Formula; Symmetry; Method; Atomic volume [A^3/atom]; experimental value
SrB₄O₇; No. 31; DFT-r2SCAN; 8.4; volume = 8.37 Å³/atom (diffraction)
Hg(PF₆)I; No. 1; r2SCAN+rVV10; 16.9; -
NaGdS2; R-3m; DFT-r2SCAN; 23.2; volume = 23.16 Å³/atom (293 K, diffraction)
YPd2O4; I41/a; DFT-r2SCAN; 11.8; -